Al₂AsGaP₂ (I4̄m2, no. 119) / WC / calculated band-gap energy: 1.39 eV
rutile osmium dioxide, +2% isotropic strain within the (001) plane / PBEsol / calculated band-gap energy: 0.00 eV
MgGeN2 (R3m) / PBEsol / calculated band-gap energy: 0.23 eV; vs lab value: MgGeN2 (Pna21): band gap 4.28 eV (film, optical transmittance)
ordered AlP₀.₅As₀.₅ (P3m1, no. 156), (112̄0) biaxial strain, ε∥ = +2.4%, ε⊥ = 0 / HSE06 / calculated band-gap energy: 2.24 eV
β-beryllia / LDA / calculated band-gap energy: 7.26 eV; vs lab value: BeO (bromellite, P63mc): band gap 10.2 eV
cristobalite-like boron phosphate / HSE06@PBE / calculated band-gap energy: 9.33 eV
CuRu₃ (P4/mmm, no. 123) / PBE / calculated band-gap energy: 0.00 eV
BGaPSb (P3m1, no. 156), +3% isotropic strain within the (0001) plane / B3PW91 / calculated band-gap energy: 1.52 eV
TaInN2 (P3m1) / LDA / calculated band-gap energy: 0.23 eV
gold monobromide (AuBr) (Cmcm, no. 63) / LDA (VWN) / calculated band-gap energy: 0.00 eV
ordered Ga₀.₅Al₀.₅Sb (P4̄m2, no. 115), (001) biaxial strain, ε∥ = +2.4%, ε⊥ = 0 / HSE06@PBE / calculated band-gap energy: 0.71 eV
hexagonal vanadium disilicide / r²SCAN / calculated band-gap energy: 0.00 eV; vs lab value: band gap 0 eV (a metal, no gap)
breithauptite (nickel antimonide), ε_[0001] = +3%, uniaxial / r²SCAN / calculated band-gap energy: 0.00 eV
PbSe₄Sn₃ (Pm3̄m, no. 221) / B3LYP / calculated band-gap energy: 0.00 eV
brucite (H₂MgO₂), shear strain of +3.6% between the [112̄0] and [11̄00] directions / r²SCAN / calculated band-gap energy: 5.24 eV
CuIr (Pmmn, no. 59) / WC / calculated band-gap energy: 0.00 eV